Calculations on InAl5P6 (space group Pmm2) with GFN1-xTB (tight binding) yield a volume of 22 Å³ per atom.
With MACE-MPA-0 (machine-learned potential), we obtain for Ti5C2N3 (space group R-3m) an elastic constant C44 of 208.4 GPa.
Calculations on Ga2TaNbO8 (space group I-4m2) with DFT (LDA) yield a volume of 11 Å³ per atom.
With DFT (PBEsol), we obtain for CoPtSi2 (space group P4mm) a formation energy of -0.6 eV per atom.
Calculations on cubic perovskite strontium hafnate with LAK yield a volume of 14 Å³ per atom.
With DFT (PBE), we obtain for Mn2SeTe (space group P-6m2) (biaxial ε∥ = +0.5%, (11-20) plane) a net magnetic moment of 0.0 μB per atom.
Calculations on Co3Au3PdZn (space group P4mm) with DFT (PBEsol) yield a formation energy of 0.1 eV per atom.
Calculations on Li2MnN2 (space group P-3m1) (uniaxial strain ε = -1.5% along [1-100]) with PET-OMat-S (machine-learned potential) yield an energy relative to the unstrained cell of 1.993 meV/atom and a uniaxial stress, positive in tension of -5.085 GPa.
Calculations on NaBiSe2 (space group P4/mmm) with PET-OMat-S (machine-learned potential) yield a volume of 26 Å³ per atom.
Calculations on gallium antimonide with PET-OMat-S (machine-learned potential) yield a volume of 30 Å³ per atom.
Experiment gives SiO2 (P41212) an electronic permittivity of 2.2 (along c), a refractive index of 1.484 (α-cristobalite, at 589.2 nm) and a size of the birefringence of 0.003 (β-cristobalite (low), at 589 nm). With DFT (PBEsol), we obtain for low cristobalite (silica) a lowest optical phonon at the zone centre (negative if imaginary) of 45.15 cm⁻¹, a mean electronic relative permittivity of 2.254, a long-wavelength refractive index (mean over directions) of 1.501 and a birefringence (extraordinary less ordinary index) of -0.004.
With DFT (r2SCAN), we obtain for Sb2O5 (space group P21/c) (-1.6% biaxial strain in the (100) plane) a longest distance from O to its first shell of neighbours of 2.149 Å and a strain normal to the (100) plane of 1.370 %.